Simulation summary

Task: estimate the GFN1-xTB (tight binding) result for AlGaAsP (Pmm2) (-1.2% biaxial strain in the (010) plane).
Answer: volume 21.8 Å³/atom

Task: estimate the DFT (LDA) result for W2MoN3 (R32) (R32 order with 42% unlike pairs).
Answer: volume 9.9 Å³/atom

Q: What does rVV10 give for rhombohedral Si2C3 (R3m, rhombohedral)?
A: The volume is 10.3 Å³/atom.

Q: What does DFT (r2SCAN) give for tetragonal AuAg9InSn (P4mm, tetragonal) (-1% uniaxial deformation along [001])?
A: The volume is 18.2 Å³/atom.

Q: What does DFT (r2SCAN) give for HgCdSe2 (P3m1)?
A: The volume is 29.3 Å³/atom.

Q: What does MACE-MPA-0 (machine-learned potential) give for hexagonal W3AlC2 (P63/mmc, hexagonal) (+2.25% isotropic strain within the (0001) plane)?
A: The volume is 12.5 Å³/atom.

As measured, unstrained ScS (Fm-3m) has a volume of 17.23 Å³/atom (diffraction).
Task: estimate the DFT (r2SCAN) result for B1 ScS (+1% isotropic strain within the (001) plane).
Answer: volume 18.1 Å³/atom

In experiments on Pt3In (Pm-3m), the volume is 15.86 Å³/atom (diffraction).
Task: estimate the CHGNet 0.3.0 (machine-learned potential) result for Cu3Au-type Pt3In.
Answer: volume 16.6 Å³/atom